Calculated properties

Task: estimate the DFT (r2SCAN) result for MgCr2Se4 [Fd-3m].
Answer: splitting of the conduction edge between the spins 0.59 eV

Q: What does r²SCAN+U give for RaMnO2 [P2_1/c]?
A: The net moment is 0.00 μB per atom.

Task: estimate the AFQMC on cohesion (against r²SCAN+rVV10) result for AgCuCl2 [R3m].
Answer: correction by AFQMC to the cohesive energy -0.16 eV per atom

Q: What does DFT (PBE) give for OsAsSe [P2_13]?
A: The largest atomic moment is 0.13 μB, the magnetisation is 0.05 T, the size of the spin polarisation at Fermi level is 4 % and the lead of parallel spins over the best other order is 0.0 meV per magnetic atom.

Q: What does vdW-DF3-opt2 give for irarsite (IrAsS) [P2_13]?
A: The volume is 16.4 Å³ per atom.

Task: estimate the DFT (PBE) result for NiB [Pnma].
Answer: volume 8.1 Å³ per atom
In the lab, NiB (Cmcm) shows a volume of 8.02 Å³/atom (diffraction).

Q: What does hybrid DFT (HSE06) give for Li2SiF6 [P-31m]?
A: The volume is 9.2 Å³ per atom.

Task: estimate the r²SCAN+rVV10 result for Ba2SbO4 [I4/mmm].
Answer: shear modulus 51 GPa and Young's modulus 133 GPa

Task: estimate the hybrid DFT (HSE06) result for Lu(CN2)F [Pmmm].
Answer: energy of formation -1.71 eV per atom

Task: estimate the hybrid DFT (HSE06) result for ThSe2 [Pnma].
Answer: calculated least direct gap 1.23 eV

Task: estimate the DFT (r2SCAN) result for HfHg [I41/amd].
Answer: density 14.90 g/cm³, energy above competing phases 146 meV/atom, cohesive energy 3.39 eV/atom and states at Fermi level 1.00 per eV per atom

Task: estimate the DFT (r2SCAN) result for RbMn2Cl2F5 [I4/mmm].
Answer: volume 17.7 Å³ per atom